DFT results

| Compound | Symmetry | Theory | Volume [Å³ per atom] | measured |
|---|---|---|---|---|
| AgCu2GeF8 | No. 2 | r2SCAN meta-GGA | 12.9 | - |
| Mg5ZrRh6 | Cmmm | r2SCAN meta-GGA | 15.2 | - |
| Na3Mg2UTe6 | No. 12 | r2SCAN+rVV10 | 29.4 | - |
| Zr2Pt5Si3 | No. 36 | r2SCAN meta-GGA | 15.9 | - |
| KCuPuCl6 | No. 2 | r2SCAN+U+rVV10 | 28.3 | - |
| Y4ZnSn3 | No. 25 | r2SCAN meta-GGA | 26.8 | - |
| HfGa2 | I41/amd | r2SCAN meta-GGA | 17.2 | volume = 17.36 Å³/atom (diffraction) |
| Rb2Li2ZrSe4 | No. 12 | r2SCAN+rVV10 | 25.3 | - |
| CsSCN | No. 62 | r2SCAN+rVV10 | 25.4 | volume = 26.31 Å³/atom (diffraction) |
| FrPaS3 | No. 221 | r2SCAN+rVV10 | 29.5 | - |
| Rb3LaPm2O6 | No. 12 | r2SCAN meta-GGA | 18.9 | - |
| Li3Pt2As | No. 141 | r2SCAN meta-GGA | 13.5 | - |
| La2Pd2GeP | No. 187 | r2SCAN meta-GGA | 22.1 | - |
| (N2H6)(C2O2N8) | No. 2 | r2SCAN+rVV10 | 8.5 | volume = 8.73 Å³/atom (153 K, diffraction) |
| Tl2Ni2TeO6 | No. 12 | r2SCAN+U | 14.4 | - |
| RbCePdTe3 | P21/m | r2SCAN+rVV10 | 35.0 | - |
| TaPd4Cu5 | P-1 | r2SCAN meta-GGA | 13.5 | - |
| RhTi2Te4 | No. 12 | r2SCAN meta-GGA | 23.6 | - |
| ZrRuAs | No. 62 | r2SCAN meta-GGA | 16.5 | - |
| Rh5Ir6Cu | Immm | r2SCAN meta-GGA | 13.8 | - |
| La2CuTi3O10 | No. 119 | r2SCAN+U | 12.1 | - |
| LiCr2P3O10 | P21/m | r2SCAN+U | 11.4 | - |
| NdRu2B2 | No. 70 | r2SCAN meta-GGA | 14.8 | - |
| Ti6Fe5Ge | No. 71 | r2SCAN meta-GGA | 13.9 | - |
| Sr2La2Mn4O11 | No. 139 | r2SCAN+U | 12.4 | - |
| Cs3CeSb2Te6 | No. 12 | r2SCAN+rVV10 | 40.1 | - |
| RbAgTe | No. 194 | r2SCAN+rVV10 | 33.4 | - |
| Y4PdAl | No. 216 | r2SCAN meta-GGA | 26.3 | - |
| HfZrCoSi2 | C2/m | r2SCAN meta-GGA | 15.7 | - |
| Ge2AsS2 | No. 12 | r2SCAN+rVV10 | 23.6 | - |
| BaCuIn6 | No. 123 | r2SCAN meta-GGA | 26.5 | - |
| Y6Sc2Zn | P42/mnm | r2SCAN meta-GGA | 29.3 | - |